How well do first-principles methods describe Ba3Al2Sn2 (Immm)?

Volume. Calculations give 36.37 Å³/atom with PET-OMat-S (machine-learned potential), 36.1 Å³/atom with r²SCAN, 35.52 Å³/atom with r²SCAN+rVV10, 34.55 Å³/atom with PET-OMAD-S (machine-learned potential), 35.95 Å³/atom with PET-MAD-S 1.6 (machine-learned potential), 34.63 Å³/atom with vdW-DF-C09 and 34.52 Å³/atom with GGA-PBEsol. Measurements give 35.41 Å³/atom (diffraction).